2H-AlP, cell parameters taken from GaP
functional: DFT (PBE)
static εr: 10.5
expt.: unstrained AlP (F-43m): static permittivity 9.83

beta-FeB
functional: MS2
total magnetic moment per atom: 0.58 μB/atom
expt.: saturation moment per atom 0.56 μB (extrapolated to 0 K)

BN (Fmm2), biaxial ε∥ = -0.75%, (010) plane
functional: DFT (LDA)
remark: without LO-TO splitting
highest Γ-point phonon frequency: 1437 1/cm
expt.: unstrained BN (hexagonal, P63/mmc): highest zone-centre phonon 1370 cm⁻¹ (Lorentz oscillator parameters from literature infrared data)

HfN (hafnium nitride) (F-43m)
functional: RPBE
incompressibility: 190 GPa
expt.: HfN (rock salt, Fm-3m): bulk modulus 306 GPa